Calculated properties

Task: estimate the r2SCAN+rVV10 result for CdIn3Sr2 (P3m1, trigonal).
Answer: shear modulus 27 GPa and Young's modulus 67 GPa

Task: estimate the r²SCAN result for LiIrGa (P63/mmc).
Answer: shear modulus 76 GPa and Young's modulus 196 GPa

Q: What does r²SCAN give for Gd2NiRu3 (R-3m, rhombohedral)?
A: The shear modulus is 38 GPa and the Young's modulus is 106 GPa.

Task: estimate the r²SCAN result for Mo2O12Y5 (C2/m, monoclinic).
Answer: shear modulus 78 GPa and Young's modulus 203 GPa

Q: What does r²SCAN give for Ga2NTi6 (P4/mmm, tetragonal)?
A: The shear modulus is 52 GPa and the Young's modulus is 140 GPa.

Task: estimate the r2SCAN+rVV10 result for La3HgO (Imma).
Answer: shear modulus 29 GPa and Young's modulus 76 GPa

Task: estimate the r²SCAN result for samaria (C2/m, monoclinic).
Answer: shear modulus 60 GPa and Young's modulus 158 GPa
As measured, it has a shear modulus of 54.8 GPa (polycrystal, room-temperature moduli extrapolated linearly to zero porosity) and a Young's modulus of 145 GPa (polycrystal, room-temperature moduli extrapolated linearly to zero porosity).

Task: estimate the r²SCAN result for Ga4GeSb2Se (I-4, tetragonal).
Answer: shear modulus 35 GPa and Young's modulus 87 GPa

Q: What does r²SCAN give for CrN16Ti15 (Im-3m, cubic)?
A: The shear modulus is 201 GPa and the Young's modulus is 491 GPa.

Task: estimate the r²SCAN result for Ru3Rh7 (C2/m).
Answer: shear modulus 182 GPa and Young's modulus 454 GPa

Q: What does r²SCAN give for hafnium lead carbide MAX phase?
A: The shear modulus is 83 GPa and the Young's modulus is 207 GPa.

Task: estimate the r²SCAN result for Zr2GaC (P63/mmc).
Answer: shear modulus 95 GPa and Young's modulus 231 GPa

Q: What does r²SCAN give for LiPd3Si2 (P2_1/m, monoclinic)?
A: The shear modulus is 41 GPa and the Young's modulus is 111 GPa.

Q: What does r²SCAN give for β-iron monoboride?
A: The shear modulus is 165 GPa and the Young's modulus is 402 GPa.
Experiment gives it a Young's modulus of 600 GPa (orthorhombic).

Q: What does r²SCAN give for B6Co20V3 (Fm-3m, cubic)?
A: The shear modulus is 116 GPa and the Young's modulus is 301 GPa.

Q: What does r²SCAN give for Y3Ru2Hg (P4/mmm)?
A: The shear modulus is 38 GPa and the Young's modulus is 100 GPa.

Q: What does r2SCAN+rVV10 give for triclinic niobium trisulfide?
A: The shear modulus is 28 GPa and the Young's modulus is 70 GPa.

Q: What does r²SCAN give for AuO4Rb4 (I4/m, tetragonal)?
A: The shear modulus is 8 GPa and the Young's modulus is 23 GPa.

Task: estimate the r2SCAN+rVV10 result for Ag32RuSe32Sn7 (Cm, monoclinic).
Answer: shear modulus 10 GPa and Young's modulus 28 GPa

Q: What does r²SCAN give for BiGdPd (F-43m, cubic)?
A: The shear modulus is 40 GPa and the Young's modulus is 104 GPa.
Experimentally, it has a Young's modulus of 102 GPa (half-Heusler, polycrystal, spark plasma sintered, PEM).

Task: estimate the r²SCAN result for Bi3CuZr5 (P6_3/mcm, hexagonal).
Answer: shear modulus 63 GPa and Young's modulus 160 GPa

Q: What does r²SCAN give for tetragonal Mn3Ge (I4/mmm)?
A: The shear modulus is 84 GPa and the Young's modulus is 204 GPa.

Task: estimate the r2SCAN+rVV10 result for As24Cd16CuP8Sn15 (P1, triclinic).
Answer: shear modulus 20 GPa and Young's modulus 55 GPa

Task: estimate the r²SCAN result for AlAsMg2N4 (P1, triclinic).
Answer: shear modulus 90 GPa and Young's modulus 227 GPa

Q: What does r²SCAN give for double perovskite Ba2MgO6U?
A: The shear modulus is 62 GPa and the Young's modulus is 158 GPa.

Q: What does r²SCAN give for PtSc2Si (Fm-3m, cubic)?
A: The shear modulus is 24 GPa and the Young's modulus is 69 GPa.

Task: estimate the r2SCAN+U+rVV10 result for Cu2O4Zn (I4_1/amd, tetragonal).
Answer: shear modulus 40 GPa and Young's modulus 107 GPa

Task: estimate the r²SCAN result for Ba2InOsO6 (Fm-3m).
Answer: shear modulus 87 GPa and Young's modulus 220 GPa

Task: estimate the r²SCAN result for monoclinic gadolinium tungstate.
Answer: shear modulus 37 GPa and Young's modulus 96 GPa

Task: estimate the r²SCAN result for FeNi2 (Immm, orthorhombic).
Answer: shear modulus 85 GPa and Young's modulus 225 GPa

Q: What does r²SCAN give for Ta3SiTe6 (Pnma)?
A: The shear modulus is 20 GPa and the Young's modulus is 50 GPa.

Q: What does r2SCAN+rVV10 give for Pd2PtBi (Pmma)?
A: The shear modulus is 32 GPa and the Young's modulus is 90 GPa.